DFT results

DFT-PBE predicts that CoCuAl2 (space group P4/mmm) has an E_form of -0.41 eV/atom.
DFT-PBEsol predicts that cubic CsGeBr3 has a cell volume per atom of 32.6 Å³/atom.
HSE06@PBE gives a 2D sheet of SnBiSbTe4 (two layers, parallel, Te over a deeper Te) a theoretical E_gap of 0.67 eV.
DFT (r2SCAN) predicts that orthorhombic CaCl2 (space group Pnnm) has an electron effective mass of 0.91 m_e.
DFT-PBE predicts that Al3PAs2 (space group I-4m2) has a cell volume per atom of 22.6 Å³/atom.
MACE-MPA-0 (machine-learned potential) predicts that CdMnO2 (space group P3m1) (remark: not the ground state) has an isotropic shear modulus μ (Hill approximation) of 16.42 GPa, a Hill Young's modulus E_H of 46.38 GPa, a c11 of 117.7 GPa, a c12 of 79.02 GPa, a c13 of 76.02 GPa and a c33 of 99.86 GPa.
DFT-PBE predicts that CsTlCl3 (space group Fm-3m) has a reciprocal of the direction-averaged inverse hole effective mass of 0.650 m_e.
MACE-MPA-0 (machine-learned potential) predicts that Pd2GeSi (space group Pmn2_1) has an E_form of -0.50 eV/atom.
PBE+rVV10L gives BaAgAs (space group P6_3/mmc) an E_form of -0.81 eV/atom.
DFT-PBE gives VCrMo2N4 (space group P-3m1) (1 + 1 superlattice) (remark: doubtful) an average DOS within approximately ±0.4 eV of the Fermi level of 0.588 states/eV per atom.
DFT-PBEsol gives AlInGa2Sb4 (space group P3m1) (1 + 1 superlattice) (remark: doubtful) an isotropic shear modulus μ (Hill approximation) of 23.13 GPa, a Hill Young's modulus E_H of 59.98 GPa, a c11 of 79.47 GPa, a c12 of 40.30 GPa, a c13 of 25.10 GPa and a c33 of 102.5 GPa.
DFT (r2SCAN) predicts that a 2D sheet of HgGeSe2 (remark: doubtful: it includes the strain energy of another functional's geometry) has an E_form of -0.03 eV/atom.
DFT (r2SCAN) predicts that a sheet of MoSSe (two layers, parallel, Se over Mo) (remark: doubtful) has an ionisation energy of 6.05 eV.
DFT-PBEsol gives PbGePAs (space group Cm) a mass density of 7.371 g cm⁻³, an average nearest-neighbor distance ⟨d_NN⟩ of 2.573 Å, an a-axis lattice constant of 6.999 Å, a length of lattice vector b of 3.770 Å, a c-axis lattice parameter of 7.190 Å and a cell angle beta (conventional cell) of 113.7 °.
DFT-PBE gives rock-salt CdSe (remark: doubtful) an average DOS within approximately ±0.4 eV of the Fermi level of 0.175 states/eV per atom.
revPBE gives ScInN2 (space group P3m1) (2 + 2 superlattice) a theoretical E_gap of 1.30 eV.
SevenNet-l3i5 (machine-learned potential) gives CsSnClI2 (space group Pmmm) an E_form of -1.17 eV/atom.
DFT (r2SCAN) predicts that Ga3AlAs4 (space group Amm2) has a cell volume per atom of 22.8 Å³/atom.
DFT (LDA) gives AgGaTe2 (space group P3m1) an average DOS within approximately ±0.4 eV of the Fermi level of 0.309 states/eV per atom.
DFT (r2SCAN) gives a 2D sheet of WS2 (two layers, parallel, S over S) an ionisation energy of 5.68 eV.
DFT-PBE predicts that CuAu-ordered Ga2AsP has an a-axis lattice constant of 3.977 Å, a c-axis lattice parameter of 5.624 Å, a mass density of 4.580 g cm⁻³, an average nearest-neighbor distance ⟨d_NN⟩ of 2.421 Å and an average distance from Ga to its 4 nearest neighbors of 2.436 Å.
PET-OMAD-S (machine-learned potential) gives Ta2Nb2C2TeS (space group Pmm2) (3 + 3 superlattice) a cell volume per atom of 14.6 Å³/atom.
DFT-PBE predicts that Cu2ScGaO4 (space group P-3m1) (1 + 1 superlattice) (remark: doubtful) has a reciprocal of the direction-averaged inverse hole effective mass of 1.419 m_e.
PBE+D3(BJ) predicts that Ag2InSn (space group P2/m) (1 + 1 superlattice) has an average DOS within approximately ±0.4 eV of the Fermi level of 0.340 states/eV per atom.
hybrid DFT (HSE06) predicts that a 2D sheet of InSe (two layers, turned 180°, Se over Se) has a theoretical smallest valence-to-conduction band gap at the same k-point of 2.008 eV.
DFT (LDA) gives a sheet of VSSe (remark: doubtful) a theoretical E_gap of 0.00 eV.
HSE06@PBE predicts that wurtzite AlN has a theoretical E_gap of 5.53 eV. In the lab, it shows a band gap of 6.19 eV (7 K).
PBEsol+D3(BJ) predicts that NaLiZn3Te4 (space group F-43m) (2 + 2 superlattice) (remark: doubtful: it includes the strain energy of another functional's geometry) has an E_form of -0.43 eV/atom.
DFT (r2SCAN) predicts that SrMnO3 (space group P63/mmc) has a magnetization M of 0.60 μB per atom.
DFT-PBEsol predicts that WN (space group P6_3/mmc) has an a-axis lattice constant of 2.826 Å, a c-axis lattice parameter of 5.764 Å, a mass density of 16.48 g cm⁻³, an average nearest-neighbor distance ⟨d_NN⟩ of 2.177 Å and an average distance from W to its 6 nearest neighbors of 2.177 Å. Experiment gives WN (hexagonal, P-6m2) a density of 15940 kg/m³.
HSE03 predicts that In2AlGaP2As2 (space group Pm) (1 + 1 superlattice) has a theoretical E_gap of 0.97 eV.
PBE+D2 predicts that NbMoS4 (space group P-6m2) (remark: doubtful) has an average DOS within approximately ±0.4 eV of the Fermi level of 0.359 states/eV per atom.